{"formula": "F6NaSb", "sg": "R-3, no. 148", "xc": "hybrid DFT (HSE06)", "calculated band gap [eV]": 7.77}
{"formula": "Mg19C2N8TeS2", "sg": "P63/mmc", "xc": "DFT (r2SCAN)", "volume [Å³ per atom]": 14.4}
{"formula": "O7TcY3", "sg": "C2221, no. 20", "xc": "DFT (r2SCAN)", "net moment [μB per atom]": 0.00}
{"formula": "Fe2NiSe3", "sg": "R-3c, no. 167", "xc": "r2SCAN+rVV10", "volume [Å³ per atom]": 17.1}
{"formula": "Cl2FGa", "sg": "Immm, no. 71", "xc": "r2SCAN+rVV10", "density [g/cm³]": 3.50, "energy above competing phases [meV/atom]": 17, "cohesive energy [eV/atom]": 3.51}
{"formula": "MnPtS4", "sg": "Imma, no. 74", "xc": "DFT (r2SCAN)", "net moment [μB per atom]": 0.00}
{"formula": "GeTi7", "sg": "P-6m2, no. 187", "xc": "DFT (r2SCAN)", "volume [Å³ per atom]": 16.6}
{"formula": "lammerite (As2Cu3O8)", "sg": "P21/c, no. 14", "xc": "r2SCAN+U", "bulk modulus [GPa]": 113}
{"formula": "OsS2", "sg": "Pnnm, no. 58", "xc": "r2SCAN+rVV10", "energy of formation [eV per atom]": -0.49, "experimental value": "OsS2 (Pa-3): formation enthalpy = -35.3 kcal/mol (298 K)"}
{"formula": "HfTi2Nb5Se12", "sg": "P321", "case": "double counting: fixed, bands: r2scan, kelvin: 600", "xc": "r2SCAN+DMFT at 600 K with a fixed double counting, paramagnetic", "paramagnet's gap by DMFT [eV]": 0.0, "paramagnet's largest lasting local moment along one axis by DMFT [μB]": 0.77, "largest instantaneous local moment along one axis by DMFT [μB]": 1.67}
{"formula": "orthorhombic BCr", "xc": "DFT (r2SCAN)", "bulk modulus [GPa]": 285, "experimental value": "bulk modulus = 269 GPa (powder, X-ray diffraction under hydrostatic compression)"}
{"formula": "AlTe2Tl(101)", "sg": "I-42d, no. 122", "xc": "DFT (r2SCAN)", "surface energy [J/m²]": 0.23}
{"formula": "Ge3N5Sc", "sg": "Pbca, no. 61", "xc": "DFT (r2SCAN)", "volume [Å³ per atom]": 12.6}
{"formula": "Ni2Pd11Sr5", "sg": "R-3m, no. 166", "case": "double counting: fixed, bands: r2scan, kelvin: 600", "xc": "r2SCAN+DMFT at 600 K with a fixed double counting, paramagnetic", "paramagnet's gap by DMFT [eV]": 0.0}
{"formula": "AsIr2O5", "sg": "P2/m, no. 10", "xc": "r2SCAN+rVV10", "volume [Å³ per atom]": 12.0}
{"formula": "AlBiRuTe5", "sg": "C2/m, no. 12", "xc": "r2SCAN+rVV10", "net moment [μB per atom]": 0.00}
{"formula": "Fe4PdRh3", "sg": "Im-3m, no. 229", "xc": "DFT (r2SCAN)", "net moment [μB per atom]": 2.07}
{"formula": "CO5SbTi", "sg": "C2/m, no. 12", "xc": "r2SCAN+U+rVV10", "calculated least direct gap [eV]": 2.25}
{"formula": "CdO4Se(111)", "sg": "Cmcm, no. 63", "xc": "r2SCAN+rVV10", "surface energy [J/m²]": 0.64}
{"formula": "Gd2Ge2In", "sg": "P4/mbm, no. 127", "xc": "DFT (r2SCAN)", "largest atomic moment [μB]": 7.12, "magnetisation [T]": 0.00, "size of the spin polarisation at Fermi level [%]": 0.00, "lead of parallel spins over the best other order [meV per magnetic atom]": -22.4}
{"formula": "BGeMnO5", "sg": "P-1, no. 2", "xc": "r2SCAN+U", "energy of formation [eV per atom]": -2.11}
{"formula": "IrO7V2", "sg": "C2/c, no. 15", "xc": "HSE06+D3", "volume [Å³ per atom]": 10.0}
{"formula": "MgGaAlSnAs4", "sg": "I-4", "case": "light: sun, lifetime: 1, gap: G0W0, bands: semilocal", "xc": "AMSET (on r2SCAN's bands)", "mobility of electrons in the cell [cm²/(V s)]": 2068.7, "mobility of holes in the cell [cm²/(V s)]": 155.4}
{"formula": "Fe3GeScZr", "sg": "P63mc, no. 186", "case": "double counting: fixed, bands: pbesol, kelvin: 600", "xc": "PBEsol+DMFT at 600 K with a fixed double counting, paramagnetic", "paramagnet's gap by DMFT [eV]": 0.0, "mass enhancement by DMFT": 2.76, "electronic heat capacity coefficient γ by DMFT, per formula unit [mJ/(mol K²)]": 124.5, "paramagnet's largest lasting local moment along one axis by DMFT [μB]": 1.16, "largest instantaneous local moment along one axis by DMFT [μB]": 2.07}
{"formula": "BClK4N2", "sg": "P21/m, no. 11", "xc": "DFT (r2SCAN)", "density [g/cm³]": 1.98, "energy above competing phases [meV/atom]": 54, "cohesive energy [eV/atom]": 3.49}
{"formula": "Ag2HfO5Si", "sg": "P21/c, no. 14", "xc": "r2SCAN+rVV10", "density [g/cm³]": 7.16, "energy above competing phases [meV/atom]": 49, "cohesive energy [eV/atom]": 5.91}
{"formula": "Mo2N3Y", "sg": "P4/mmm, no. 123", "xc": "DFT (r2SCAN)", "energy of formation [eV per atom]": -1.01}
{"formula": "SrMn2Co2Ge3", "sg": "P4mm", "xc": "DFT (r2SCAN)", "shear modulus [GPa]": 40, "Young's modulus [GPa]": 102}
{"formula": "WReB2", "sg": "I41md", "xc": "DFT (r2SCAN)", "bulk modulus [GPa]": 368}
{"formula": "Pt2Si", "sg": "P-62m", "xc": "DFT (r2SCAN)", "volume [Å³ per atom]": 14.6, "experimental value": "Pt2Si (I4/mmm): volume = 15.49 Å³/atom (diffraction)"}
{"formula": "CFe2GeTh", "sg": "Cmcm, no. 63", "xc": "DFT (PBEsol)", "bulk modulus [GPa]": 186}
{"formula": "kyanite (Al2O5Si)", "xc": "DFT (r2SCAN)", "energy of formation [eV per atom]": -3.21, "experimental value": "formation enthalpy = -2591.7 kJ/mol (kyanite, 298.15 K)"}